Simulation summary

Compound, Space group, Case, experimental value, Method, Remark, Result
Ge₂BiSbSe₅, #160, -, -, LDA, doubtful: it includes the strain energy of another functional's geometry, enthalpy of formation -0.2 eV/atom
fluorite-type MgF2, Fm-3m, -, MgF2 (P42/mnm): static permittivity = 5 (bulk value), r²SCAN, -, static ε_r 10
MgZnF₄, #113, "(001) biaxial strain, ε_∥ = +2%, ε_⊥ = 0", -, LDA, -, calculated electronic band gap 4.3 eV
SnGeSeS3, P1, -0.5% uniaxial strain along [001], -, GGA-PBEsol, -, calculated smallest valence-to-conduction band gap at the same k-point 1.715 eV
PbMgFeH₆, #216, at p = 12 GPa, -, GGA-PBEsol, doubtful: the gap is so narrow that the bands may be inverted, m_h* (harmonic average over directions) 1.025 m_0
SnSi₁₃, #146, -, -, GGA-PBEsol, -, atomic volume 21 Å³ per atom
HfO2, Pca21, +2.4% biaxial strain in the (010) plane, -, GGA-PBEsol, -, longest O–neighbour distance in the first coordination sphere 2.311 angstrom; ε_⊥ (normal to the (010) plane) -1.631 %
Cs₃CuF₅, #127, -, -, r²SCAN, -, mass density 4.592 g/cm^3; mean NN distance 2.368 angstrom; lattice constant a 7.803 angstrom; c-axis length 6.619 angstrom; mean Cu-site bond distance (CN = 4) 1.876 angstrom
Sn5Ge3Si4, P3m1, -3% uniaxial strain along [1-100], -, GGA-PBEsol, -, atomic volume 26 Å³ per atom
InGaAlP₃, #156, -, -, PBE0, -, calculated electronic band gap 2.4 eV
Zn₆SnO₈, #225, -, -, r²SCAN, -, enthalpy of formation -1.5 eV/atom
AgCu2AuSn2, I4mm, at 4.5 GPa, -, GGA-PBEsol, -, average DOS within approximately ±0.2 eV of the Fermi level 0.297 states/eV per atom
cobalt chloride, #12, -, CoCl2 (R-3m): formation enthalpy = -326 kJ/mol (298 K), PBE+D2, not the ground state; doubtful: it includes the strain energy of another functional's geometry, enthalpy of formation -0.6 eV/atom
TiTaNbC₃, #156, -, -, MACE-MPA-0 (machine-learned potential), -, elastic constant C44 230.6 GPa; isotropic Poisson ratio (VRH) 0.236; polycrystalline longitudinal elastic wave velocity v_l 8.069 km/s; polycrystalline shear wave velocity 4.741 km/s; Debye temperature derived from elastic moduli 705.2 K
ZnBi2Te4, -, "sheet, +2.4% biaxial strain in its plane", -, HSE06@PBE, -, calculated electronic band gap 1.0 eV
Na₂CaZnF₆, #123, -, -, LDA, -, calculated smallest valence-to-conduction band gap at the same k-point 4.564 eV
NbMo, #65, (100) in-plane biaxial strain of +3%, -, GGA-PBE, without LO-TO splitting, ω_max(Γ) 215 cm⁻¹
RbLaS₂, #166, -, -, PET-OMat-S (machine-learned potential), without LO-TO splitting, ω_max(Γ) 234 cm⁻¹
h-BN, P63/mmc, -2.4% biaxial strain in the (0001) plane, "unstrained BN (h-BN, P63/mmc): band gap = 5.9 eV (approximate)", r²SCANh, -, calculated electronic band gap 5.1 eV
TiGeSi, #15, +1.5% strain applied along the [100] axis, -, GGA-PBE, -, longest Si–neighbour distance in the first coordination sphere 2.875 angstrom; average strain perpendicular to the loading direction -0.222 %
zinc-blende InSb, F-43m, +3% biaxial strain in the (001) plane, unstrained InSb (F-43m): volume = 34.12 Å³/atom (diffraction), r²SCAN, -, atomic volume 36 Å³ per atom
Mg₃Zn₂O₅, #166, "(0001) biaxial strain, ε_∥ = -4.5%, ε_⊥ = 0", -, GGA-PBE, -, mean NN distance 2.071 angstrom; minimum first-shell coordination distance d_min of O 2.051 angstrom; longest O–neighbour distance in the first coordination sphere 2.109 angstrom
Sn₃Se₅S, -, "two-dimensional crystal, under an in-plane biaxial strain of +2%", -, HSE06@PBE, -, calculated smallest valence-to-conduction band gap at the same k-point 1.909 eV
GaY₃N₄, #156, -, -, r²SCAN, -, atomic volume 16 Å³ per atom